First-principles data

At the DFT-HSE06 level, Li2MnSiO4 (Pmn21) shows a cell parameter a of 6.292 Å, a unit-cell parameter b of 5.363 Å and a unit-cell parameter c of 4.978 Å. In experiments on it, a = 6.313, b = 5.368, c = 4.968 Å (295 K, diffraction, on the paper's own axes).
According to DFT-r2SCAN, Cu-site Zn in Au-Cu-In-Sn compound Au5Cu2InSn8 (P-1) (1-in-4 replacement) has a cell parameter a of 4.377 Å, a unit-cell parameter b of 7.678 Å, a unit-cell parameter c of 11.69 Å, an average of the 8 shortest interatomic distances from the doping site of 2.812 Å and a lattice volume change on a per-atom basis of 1.037 %.